{"compound": "Cd5S3Se2", "space_group": "Cm", "method": "PBEsol", "lattice constant a [Å]": 7.246, "lattice constant b [Å]": 4.183, "lattice constant c [Å]": 17.27}
{"compound": "cubic SrF2", "space_group": "Fm-3m", "system": "Ca substituting for Sr, 1 in 8", "method": "HSE06@PBE", "calculated widest gap near the Fermi level [eV]": 9.095, "calculated gap between filled and empty levels [eV]": 9.095}
{"compound": "Na3Li3ZnGa2", "space_group": "Cm", "method": "PBEsol", "formation energy [eV per atom]": -0.03}
{"compound": "black arsenic", "system": "ultrathin sheet, 3L", "method": "r2SCAN", "work function [eV]": 4.33, "lab value": "As (R-3m): work function 3.75 eV (photoelectric)"}
{"compound": "SnCuS2", "space_group": "P4mm", "method": "PET-MAD-S 1.6 (machine-learned potential)", "remark": "doubtful: it includes the strain energy of another functional's geometry", "formation energy [eV per atom]": -0.21}
{"compound": "wurtzite CdS", "space_group": "P63mc", "method": "PBE", "calculated widest gap near the Fermi level [eV]": 1.108, "calculated gap between filled and empty levels [eV]": 1.108, "lab value": "band gap 2.4 eV (bulk)"}
{"compound": "γ-TaNO", "system": "(001) slab, t_film = 12.8 Å", "method": "PBEsol", "ionization potential [eV]": 6.10}
{"compound": "AgInTe2", "space_group": "R-3m", "system": "neutral Te-on-In antisite, 28-atom cell", "method": "r2SCAN", "mean outward shift of the defect site's first shell of neighbours [Å]": 0.043, "largest shift of a host atom [Å]": 0.043}
{"compound": "Ti2Mo5", "space_group": "C2/m", "system": "(001) slab, t_film = 13.9 Å", "method": "PBEsol", "density of states within about 0.2 eV of the Fermi level [states/eV per atom]": 0.988}
{"compound": "ordered Ta0.5Nb0.5As", "space_group": "Imm2", "system": "(010) slab, t_film = 3.4 Å", "method": "LDA", "electron affinity [eV]": 5.12}
{"compound": "rock-salt BaO", "space_group": "Fm-3m", "method": "revPBE", "calculated widest gap near the Fermi level [eV]": 2.134, "calculated gap between filled and empty levels [eV]": 2.134, "lab value": "band gap 4.2 eV (single crystal)"}
{"compound": "AlInO3", "space_group": "P63/mmc", "system": "(10-10) slab, t_film = 11.3 Å", "method": "optB88-vdW", "electron affinity [eV]": 4.58}
{"compound": "RhCu2", "space_group": "I4/mmm", "method": "PBE", "formation energy [eV per atom]": 0.07}
{"compound": "orthorhombic NiGe", "space_group": "Pnma", "system": "(100) surface, 10.5 Å film", "method": "PBEsol", "calculated band gap [eV]": 0.00}
{"compound": "Sn3GeAsS2Cl", "space_group": "Pm", "method": "LDA", "formation energy [eV per atom]": -0.44}
{"compound": "tantala (Ta2O5)", "space_group": "Pmmn", "system": "(010) slab, t_film = 13.1 Å", "method": "HSE06@PBE", "ionization potential [eV]": 6.84}
{"compound": "HfSeTe", "space_group": "P-3m1", "system": "ultrathin sheet, 4L", "method": "PBE+D3(BJ)", "density of states within about 0.2 eV of the Fermi level [states/eV per atom]": 0.214}
{"compound": "HfTiSi2O8", "space_group": "I-4m2", "system": "neutral Hf-on-Si antisite defect (site 2 of 2), supercell size: 36 atoms, reference: pure elements", "method": "SevenNet-0 (machine-learned potential)", "formation energy [eV]": 1.10}
{"compound": "rutile-type silicon dioxide", "system": "(110) slab, t_film = 6.0 Å", "method": "HSE06@PBE", "ionization potential [eV]": 9.51, "lab value": "SiO2 (amorphous): ionisation energy 9.4 eV"}
{"compound": "CSi7", "space_group": "P3m1", "method": "PBEsol", "density of states within about 0.2 eV of the Fermi level [states/eV per atom]": 0.106}
{"compound": "CaMg9FeCo", "space_group": "P-6m2", "method": "PBEsol", "remark": "doubtful: the cell and its end members may not have kept one structure", "energy of mixing from CaMg9Co2 and CaMg9Fe2 in the P6/mmm structure [meV/atom]": 6.896}
{"compound": "Ru2CoNiAl4", "space_group": "R-3m", "system": "neutral Co-on-Ni antisite defect, periodic cell with 32 atoms", "method": "rSCAN", "density of states within about 0.4 eV of the Fermi level [states/eV per atom]": 0.242}
{"compound": "manganese monogermanide (MnGe)", "space_group": "P213", "method": "PBEsol", "volume [Å³ per atom]": 12.8}
{"compound": "ScNbC2", "space_group": "R-3m", "system": "(10-10) slab, t_film = 5.5 Å", "method": "SevenNet-l3i5 (machine-learned potential)", "surface energy [J/m²]": 3.18}
{"compound": "InGaPAs", "space_group": "Pm", "system": "substitutional Si on the As site (site 2 of 3), sublattice concentration 1/6", "method": "PBE", "lattice constant a [Å]": 5.945, "lattice constant b [Å]": 4.064, "lattice constant c [Å]": 12.37, "mean distance from the doped site to its 4 nearest neighbours [Å]": 2.529, "change in volume per atom [%]": -0.434}
{"compound": "CsGaS2-mC16", "space_group": "C2/c", "system": "neutral missing Ga atom, supercell size: 32 atoms, reference: pure elements", "method": "PET-OMat-S+D3(BJ) (machine-learned potential)", "formation energy [eV]": 3.87}
{"compound": "1T-hafnium disulphide", "system": "ultrathin sheet, 5L", "method": "HSE06@PBE", "ionization potential [eV]": 6.76}
{"compound": "Pt2AuAg", "space_group": "C2/m", "method": "PBEsol", "lowest optical phonon at the zone centre (negative if imaginary) [cm⁻¹]": 70.37}
{"compound": "LaMn2Si2", "space_group": "I4/mmm", "method": "PBE", "net magnetic moment [μB per atom]": 0.71, "lab value": "net moment 0.688 μB/atom (give or take 0.08, the ferromagnetic component of a canted order, at 3 K, by neutron diffraction, on a powder)"}
{"compound": "Pt2Pd4Si3", "space_group": "Amm2", "method": "r2SCAN", "lattice constant a [Å]": 3.614, "lattice constant b [Å]": 11.18, "lattice constant c [Å]": 6.398}
{"compound": "Al2NP", "space_group": "C222", "system": "substitutional O on the P site, (110) biaxial strain ε∥ = +0.8% (ordered-cell indexing), 1 of 8 sublattice sites", "method": "SevenNet-0 (machine-learned potential)", "substitution energy [eV]": -3.14}
{"compound": "CoNi3Si8", "space_group": "C2/m", "system": "neutral missing Si atom (site 1 of 4), supercell size: 36 atoms, reference: pure elements", "method": "PBE", "formation energy [eV]": 1.09}